* MnP-type PdSi in Pnma, (100) surface, 8.3 Å film: DFT (r2SCAN) density of states within about 0.2 eV of the Fermi energy 0.338 states/eV per atom
* SnSiO4 in Pmmm: HSE06@PBE calculated bandgap energy 3.7 eV
* TaPO5 in P4/nmm: DFT-PBEsol formation enthalpy -2.7 eV per atom
* ZrSiO4 in I-4m2, (100) slab, 3.7 Å slab: DFT (r2SCAN) (remark: doubtful: it includes the strain energy of another functional's geometry) surface formation energy 0.8 J/m^2
* Ta3HfO8 in I4/mmm: DFT-PBE (remark: doubtful: it includes the strain energy of another functional's geometry) formation enthalpy -2.6 eV per atom
* V2MgO6 in C2/m, neutral vacancy on the oxygen sublattice (v_O) (2-fold site), 27-atom host supercell: DFT-PBEsol (remark: doubtful) highest spin magnetic moment among all atomic sites 0.924 μ_B
* CsI3 in Pnma, tellurium-on-iodine substitution (Te_I) (4-fold site), 8.33% Te-doped: PBE+D3(BJ) total spin moment ms of the cell 1 μ_B, highest spin magnetic moment among all atomic sites 0.341 μ_B
* Ga2In2P3As in R3m, silicon-on-phosphorus substitution (Si_P) (next to 3 Ga and 1 In), on 1 of 12 sublattice sites: PET-OMAD-S (machine-learned potential) energy of substitution 1.2 eV
* Fe2YB2 in I4/mmm: vdW-DF-cx net magnetic moment μ 0.2 μ_B/atom
* Al2PAs in P-4m2: DFT-PBEsol lattice parameter a 3.941 Å, c 5.576 Å
* L12 Al3Y: DFT-PBE lattice parameter a 4.262 Å, ρ 3.644 g cm⁻³, ⟨dNN⟩ 3.014 Å, mean bond length at the Al site for 12-fold coordination 3.014 Å; vs measured: Al3Y (phase not stated): density = 3.613 g/cm³ (X-ray density)
* B11 CuTi: DFT (LDA) density of states within about 0.2 eV of the Fermi energy 0.578 states/eV per atom, mean Fermi velocity ⟨vF⟩ 4.133 10⁵ m/s
* Ni2In3 in P-3m1: DFT-PBEsol volume per atom 17 Å3/atom; vs measured: volume = 17.65 Å³/atom (diffraction)
* graphite (C) in P63/mmc, neutral carbon vacancy (V_C) (site 2 of 2), 48-atom host supercell: hybrid DFT (HSE06) (remark: doubtful) total spin moment ms of the cell 0.500 μ_B, highest spin magnetic moment among all atomic sites 0.038 μ_B
* beta-brass (ZnCu) in Pm-3m, (110) slab, 8.4 Å slab: DFT-PBE surface formation energy 1.1 J/m^2
* In in Cmce, (001) slab, 10.1 Å slab: DFT-PBEsol work function φ 3.9 eV; vs measured: In (I4/mmm): work function = 4.09 eV (polycrystal, photoelectric effect)
* YGaAl2O6 in R32: DFT-PBE formation enthalpy -2.8 eV per atom
* SnGeSe2 in P21/m, sheet, layer number N = 1: rev-vdW-DF2 CBM depth below vacuum 4.1 eV
* A-type La2O3, barium-on-lanthanum substitution (Ba_La), on 1 of 12 sublattice sites: DFT-PBE total spin moment ms of the cell 0.987 μ_B, highest spin magnetic moment among all atomic sites 0.076 μ_B
* ZrMoS4 in Pmma, neutral S-on-Mo antisite, 24-atom cell: DFT (LDA) density of states within about 0.4 eV of the Fermi energy 0.492 states/eV per atom
* CdMgS2 in P3m1, (11-20) surface, 8.2 Å film: DFT (LDA) calculated bandgap energy 2.4 eV
* NiFe5 in Cmmm: EAM (force field) B0 164 GPa
* AlGa2N3 in P63mc, neutral vacancy on the nitrogen sublattice (V_N) (next to 3 Al and 1 Ga), 48-atom host supercell: DFT (r2SCAN) (remark: doubtful: the moment doesn't fit the electron count, so bands are partly filled on this k-mesh) calculated widest DOS gap near the Fermi level EF 2.568 eV, calculated energy gap between occupied and unoccupied states 0.000 eV; vs measured: AlGa2N3 (alloy, P63mc): band gap = 4.09 eV (film, photoluminescence peak)
* Sb2Ge2Se5 in P-3m1: rVV10 B0 43 GPa
* Ti4CN in I-4m2, (100) slab, 4.2 Å slab: DFT-PBEsol surface formation energy 2.1 J/m^2
* VNbAs2Cl2 in P2/m, Ta substituting for Nb, 1 in 4: DFT-PBEsol (remark: doubtful: the cell may not be fully relaxed) energy of substitution 0.3 eV
* Ti2AlN in P63/mmc, neutral O interstitial, 32-atom cell: DFT (LDA) density of states within about 0.4 eV of the Fermi energy 0.417 states/eV per atom
* NbTaSc2O8 in Immm, (001) slab, 3.4 Å slab: DFT-PBEsol surface formation energy 1.0 J/m^2
* Zr2CS MAX phase, (11-20) slab, 5.1 Å slab: DFT (r2SCAN) density of states within about 0.2 eV of the Fermi energy 0.415 states/eV per atom
* Ti2MoAl in Fm-3m, (110) surface, 4.4 Å film: DFT-PBEsol surface formation energy 2.3 J/m^2
* HgCdSe2 in P3m1, (11-20) slab, 4.4 Å slab: PBE+D3(BJ) (remark: doubtful: it includes the strain energy of another functional's geometry) surface formation energy 0.3 J/m^2
* hexagonal-diamond Ge in P63/mmc, (10-10) surface, 13.8 Å film, hydrogen-capped: LAK calculated min. direct gap 1.129 eV